## antimony sulfide (C2/m, #12), -3% [100] uniaxial strain
revPBE+D3(BJ) results
V/N: 22 Å³ per atom
lab value: unstrained Sb2S3 (Pnma): volume 24.38 Å³/atom (293 K, diffraction)

## Ni6Ca2P5 (I4/mmm, #139), at 4 GPa
GGA-PBEsol results
density of states N(E) averaged over approximately E_F ± 0.4 eV: 0.531 states/eV per atom

## Pt2Mn5Re (Amm2, #38)
revPBE results
remark: doubtful
density of states N(E) averaged over approximately E_F ± 0.2 eV: 0.540 states/eV per atom

## zirconium titanate (Pmmm, #47), -1% [001] uniaxial strain
GGA-PBE results
directional harmonic mean hole mass ⟨1/m_h*⟩⁻¹: 2.279 m_e
strain energy: 1.459 meV atom⁻¹
σ (uniaxial, tension positive): -3.600 GPa

## TaTiSiGe (Pmmm, #47), -2% [100] uniaxial strain
DFT-LDA results
density of states N(E) averaged over approximately E_F ± 0.2 eV: 0.468 states/eV per atom

## CuTa (P4/mmm, #123)
PBE+rVV10L results
density of states N(E) averaged over approximately E_F ± 0.2 eV: 0.881 states/eV per atom
Voigt–Reuss–Hill shear modulus: 55.86 GPa
isotropic Young's modulus in the Voigt–Reuss–Hill (VRH) scheme: 152.0 GPa
second-order elastic constant C11: 242.9 GPa
second-order elastic constant C12: 164.3 GPa
second-order elastic constant C13: 145.2 GPa

## Ni9NbTaTi (P4mm, #99)
MACE-MPA-0 (machine-learned potential) results
V/N: 12 Å³ per atom

## CuFe2Co2Ni7 (P-4m2), +1.12% shear strain between [110] and [001]
GGA-PBEsol results
average nearest-neighbor distance ⟨d_NN⟩: 2.426 Å
shortest Cu–X distance (X in the first shell): 2.470 Å
maximum distance from Cu to its first-shell neighbors: 2.498 Å

## FeCoSi4 (R-3m), at 5 GPa
r2SCAN meta-GGA results
density of states N(E) averaged over approximately E_F ± 0.2 eV: 0.541 states/eV per atom

## InGa3Se4 (P3m1), on the lattice of InGa3S4
PBE+D3(BJ) results
average nearest-neighbor distance ⟨d_NN⟩: 2.458 Å
average of the 3 shortest interatomic distances from the Se site: 2.467 Å

## Sn3Pb3Ca2 (P-4m2, #115), ε_biax = +0.75% in the (001) plane
GGA-PBEsol results
strain energy: 0.441 meV atom⁻¹
mean in-plane stress σ_∥ (positive = tensile): 0.415 GPa

## SnMoS2Te2 (P-6m2, #187), at 6 GPa
DFT-LDA results
V/N: 20 Å³ per atom

## Ti5CN4 (C2/m, #12), [001], [010] shear strain component = +1.5%
LAK results
density of states N(E) averaged over approximately E_F ± 0.2 eV: 0.348 states/eV per atom

## NbNO (I4_1md, #109), ε_biax = +3% in the (001) plane
GW (G₀W₀@PBE) results
theoretical smallest direct gap: 2.030 eV
lab value: NbNO (P21/c): band gap 2.1 eV (film)

## Mo4SSeTe6 (P3m1, #156), ε_biax = +1% in the (10-10) plane
HSE06@PBE results
remark: doubtful: the step to a band edge, which was taken from another method's bands, may not hold here
theoretical smallest direct gap: 0.515 eV

## lead(II) telluride (P6_3/mmc, #194), ε_biax = -3% in the (0001) plane
B3PW91 results
remark: doubtful: the run may have ended in a false, metastable or unconverged electronic or spin state
theoretical band-gap energy: 0.0 eV
lab value: unstrained PbTe (rock salt, Fm-3m): band gap 0.19 eV (4 K, earlier experiment)

## Sn2GeSiO8 (P2/m, #10), +4.5% equibiaxial strain in (001), other strain components zero
MACE-MPA-0 (machine-learned potential) results
strain energy: 59.22 meV atom⁻¹
mean in-plane stress σ_∥ (positive = tensile): 17.94 GPa

## AlFeBi2O6 (R3, #146), ε_biax = +2% in the (0001) plane
GGA-PBEsol results
remark: not the ground state; doubtful
directional harmonic mean hole mass ⟨1/m_h*⟩⁻¹: 4.254 m_e

## A15 AuZr3, ε_biax = +2% in the (110) plane
RPBE results
density of states N(E) averaged over approximately E_F ± 0.2 eV: 1.099 states/eV per atom

## TlCoAsO4 (C2/c)
PBE+U results
V/N: 18 Å³ per atom

## Ga3CuLa (I-4m2, #119)
GGA-PBEsol results
remark: doubtful: it includes the strain energy of another functional's geometry
formation energy per atom: -0.5 eV/atom

## Cu3CdMg2O6 (P3m1, #156)
GGA-PBE results
density: 6.007 g cm⁻³
average nearest-neighbor distance ⟨d_NN⟩: 2.150 Å
cell parameter a: 3.081 Å
lattice constant c: 15.05 Å
average of the 6 shortest interatomic distances from the Cu site: 2.154 Å

## Ni2CoFeB4 (Pmm2, #25), [100], [010] shear strain component = +3%
PET-OMat-S (machine-learned potential) results
strain energy: 3.343 meV atom⁻¹
stress in shear: 4.561 GPa

## WNb3O8 (C2/m, #12), ε_biax = -1.5% in the (001) plane
PET-OMat-S (machine-learned potential) results
V/N: 12 Å³ per atom

## rock salt silver(I) chloride, -1.5% [001] uniaxial strain
r2SCAN+D4 results
lowest zone-centre optic mode frequency (negative when imaginary): 114.8 1/cm
mean clamped-ion dielectric constant: 4.585
lab value: unstrained AgCl (NaCl type, Fm-3m): electronic permittivity 4 (infrared reflectivity oscillator fit)

## TaZrN2 (P-3m1, #164), lattice parameters set to ZrMoN2 values
LAK results
density of states N(E) averaged over approximately E_F ± 0.2 eV: 0.364 states/eV per atom
mean Fermi velocity ⟨v_F⟩: 5.494 10⁵ m/s

## lanthanum oxychloride (P4/nmm, #129)
PBE+D3(BJ) results
theoretical smallest direct gap: 4.098 eV

## MnCoPtPd (Pmm2), -0.5% uniaxial strain along [100]
PET-OMat-S (machine-learned potential) results
V/N: 14 Å³ per atom

## AlB2P2As (P3m1)
GGA-PBE results
second-order elastic constant C33: 286.9 GPa
second-order elastic constant C44: 72.77 GPa
ν_VRH: 0.195
H_V (empirical estimate): 12.89 GPa
isotropic aggregate V_P: 8.218 km s⁻¹
transverse wave speed c_T in a polycrystalline solid: 5.058 km s⁻¹

## potassium triselenide (Cmc2_1, #36), ε_biax = -2% in the (010) plane
DFT-LDA results
strain energy: 3.790 meV atom⁻¹
mean in-plane stress σ_∥ (positive = tensile): -1.124 GPa

## NaCl-type hafnium monocarbide, -1% [001] uniaxial strain
PET-MAD-S 1.6 (machine-learned potential) results
V/N: 12 Å³ per atom

## ZrTi2HfO8 (Pmm2, #25)
GGA-PBEsol results
lowest zone-centre optic mode frequency (negative when imaginary): -141.0 1/cm
mean clamped-ion dielectric constant: 5.424
mean long-wavelength refractive index: 2.329